Sn4Si4C5Ge3 [P3m1]; DFT (LDA); volume: 16.4 Å^3/atom
magnesium silver antimonide Mg14AgSb [P-6m2, hexagonal]; DFT-r2SCAN; volume: 21.8 Å^3/atom
indium gallium aluminum sulfide In2GaAlS6 [R3, rhombohedral]; MACE-MPA-0 (machine-learned potential); volume: 20.3 Å^3/atom
B2 TaMo; DFT-PBEsol; volume: 16.3 Å^3/atom
La2FeP2Se [P-6m2, hexagonal]; MACE-MPA-0 (machine-learned potential); volume: 31.3 Å^3/atom
w-AlN, at p = 10 GPa; DFT-PBEsol; volume: 10.1 Å^3/atom [measured: AlN (P63mc) at ambient pressure: volume = 10.43 Å³/atom (diffraction)]
Ti2CN [Pmmm, orthorhombic]; DFT-PBE; volume: 9.9 Å^3/atom
cubic perovskite CsCaBr3; PET-OMat-S+D3(BJ) (machine-learned potential); volume: 36.8 Å^3/atom
Cd3SSeTe [P3m1, trigonal], -1.5% biaxial strain parallel to (0001); PET-OMat-S (machine-learned potential); volume: 30.1 Å^3/atom
ordered Hf0.5Zr0.5O2 [P-4m2, tetragonal], ε_[001] = +3.6%, uniaxial; PET-MAD-S 1.6 (machine-learned potential); volume: 11.5 Å^3/atom
intermetallic FeZn [Pm-3m, cubic]; optB88-vdW; volume: 12.3 Å^3/atom
W2Mo2GeSi7 [P4mm, tetragonal], -2.4% biaxial strain parallel to (001); DFT-r2SCAN; volume: 13.1 Å^3/atom
TiIrSi2 [P21/m], -1% biaxial strain in the (001) plane; DFT-PBEsol; volume: 13.8 Å^3/atom
BeZnSeTe [Pmm2]; PBE+D3(BJ); volume: 22.2 Å^3/atom
ZrTiNb4N6 [C2], +1.6% biaxial strain in the (001) plane; PET-OMAD-S (machine-learned potential); volume: 10.7 Å^3/atom
yttrium manganese carbide Y3Mn8C6 [Fmmm, orthorhombic]; DFT-PBE; volume: 11.1 Å^3/atom
hexagonal ZnSe, -1% biaxial strain parallel to (0001); PET-MAD-S 1.6 (machine-learned potential); volume: 22.5 Å^3/atom [measured: unstrained ZnSe (P63mc): volume = 22.39 Å³/atom (diffraction)]
ordered In0.5Ga0.5Sb [Cm, monoclinic], +1.2% biaxial strain parallel to (100); DFT-PBEsol; volume: 32.0 Å^3/atom
Cu4Zn4AsP3 [P-43m, cubic]; DFT (LDA); volume: 14.5 Å^3/atom
potassium lanthanum titanium oxide KLaTi2O6 [P4/mmm, tetragonal]; PBEsol+U; volume: 11.8 Å^3/atom
In3AlP3As [Aem2, orthorhombic], ε_[010] = -0.5%, uniaxial; SevenNet-0 (machine-learned potential); volume: 25.5 Å^3/atom
hexagonal Lu2O3, -0.75% biaxial strain parallel to (0001); LAK; volume: 13.0 Å^3/atom [measured: unstrained Lu2O3 (I213): volume = 13.94 Å³/atom (diffraction)]
Ruddlesden–Popper Sr4Ti3O10, ε_[100] = -1.6%, uniaxial; PET-OMat-S (machine-learned potential); volume: 12.9 Å^3/atom
NiSi2 [Fm-3m], +1.2% uniaxial strain along [001]; GFN1-xTB (tight binding); volume: 15.0 Å^3/atom [measured: unstrained NiSi2 (Fm-3m): volume = 13.17 Å³/atom (diffraction)]